trigonal selenium in P3$_1$21 (under biaxial strain of -2.25% in the (0001) plane, other dimensions fixed) was studied in HSE06, where its calculated E$_g$ equals 1.0 eV. In experiments on unstrained Se (grey (trigonal), P3121), the band gap is 1.8 eV. Pb3MgSnS5 in I4mm was studied in HSEsol, where its calculated E$_g$ equals 0.7 eV. Within PBE0, wolframite-type ScTaO4 in P2/c is found to have a calculated E$_g$ of 6.5 eV. Within PBE0@PBE, rhombohedral ordered Mg$_{0.5}$Zn$_{0.5}$O in R$\bar{3}$m ((0001) in-plane biaxial strain of -3%) is found to have a calculated E$_g$ of 5.4 eV. In the lab, Mg0.5Zn0.5O (alloy, P63mc) shows a band gap of 4.5 eV (film). Within SCAN, orthorhombic MoRu$_2$IrO$_8$ in Pmmm (remark: doubtful) is found to have a calculated E$_g$ of 0.0 eV. tetragonal SrPbSn$_2$Se$_6$ in P4/mmm was studied in r2SCAN, where its calculated E$_g$ equals 0.0 eV. Within LDA, monoclinic Cd$_2$Hg$_2$SeTe$_3$ in Cm ([100], [010] shear strain component = +2.25%) is found to have a calculated E$_g$ of 0.0 eV. Within PBEsol, trigonal ZrSiC$_2$ in P3m1 (P3m1 ordering, 12% unlike pairs) is found to have a calculated E$_g$ of 0.5 eV. Within mBJ, tetragonal Na$_2$CaNI in P4/mmm (-3% uniaxial deformation along [100]) is found to have a calculated E$_g$ of 1.3 eV. Within B3LYP, Sn3Si5 in Pmm2 is found to have a calculated E$_g$ of 1.0 eV. TiGeO4 in Cmmm was studied in HSE06, where its calculated E$_g$ equals 2.9 eV. Within LDA, ordered CdS<sub>0.25</sub>Se<sub>0.25</sub>Te<sub>0.5</sub> in P3m1, no. 156 (P3m1 configuration, 10% heteroatomic pairs) is found to have a calculated E$_g$ of 0.0 eV.